CrNbCSi (R3m), biaxial ε∥ = -1%, (0001) plane | DFT-PBEsol | mean atomic volume 12.0 Å³/atom
Sn3SiO8 (P2), +1% strain applied along the [100] axis | rigid-ion Morse (force field) | mean atomic volume 11.0 Å³/atom
W2Ti2SeSTe6 (Pm) | rev-vdW-DF2 | mean atomic volume 24.8 Å³/atom
CrWN2 (Pmm2) | DFT-PBE (remark: doubtful) | mean atomic volume 9.3 Å³/atom
Sn2GeC (Cm) | DFT-PBEsol | mean atomic volume 18.7 Å³/atom
BiFeO3 (R3m) | DFT-r2SCAN | mean atomic volume 12.9 Å³/atom [experiment: BiFeO3 (R3c): volume = 12.46 Å³/atom (298 K, diffraction)]
LiNbO2 (P-3m1) | DFT-PBE | mean atomic volume 11.0 Å³/atom [experiment: LiNbO2 (P63/mmc): volume = 9.66 Å³/atom (diffraction)]
Fe3Co2Ni (Cmmm), +3% strain applied along the [100] axis | PET-OMat-S (machine-learned potential) | mean atomic volume 11.5 Å³/atom
Ga2BAs3 (P3m1), biaxial ε∥ = +2%, (0001) plane | DFT-r2SCAN | mean atomic volume 20.5 Å³/atom
MoAg (Cmmm), -1.5% strain applied along the [100] axis | DFT-PBEsol | mean atomic volume 15.8 Å³/atom
ZnTe (P6_422) | Stillinger-Weber (force field) (remark: doubtful: it relaxed to a cell whose proportions differ from the given one's by over 8%) | mean atomic volume 26.8 Å³/atom [experiment: ZnTe (F-43m): volume = 28.08 Å³/atom (diffraction)]
Ba2SrTi3O9 (Amm2) | DFT-PBEsol | mean atomic volume 12.4 Å³/atom
cubic perovskite CsPbBr3, -1.6% strain applied along the [111] axis | DFT-PBEsol | mean atomic volume 40.5 Å³/atom [experiment: unstrained CsPbBr3 (Pm-3m): volume = 40.45 Å³/atom (diffraction)]
Ca2Mg4PBi3 (Cm) | DFT-PBE | mean atomic volume 28.3 Å³/atom
Co3NiSi8 (Pmmm), +2% biaxial strain in the (001) plane | PET-OMAD-S (machine-learned potential) | mean atomic volume 12.8 Å³/atom
YB3O6 (Ibam), biaxial ε∥ = +1.2%, (100) plane | r2SCAN+SOC | mean atomic volume 9.9 Å³/atom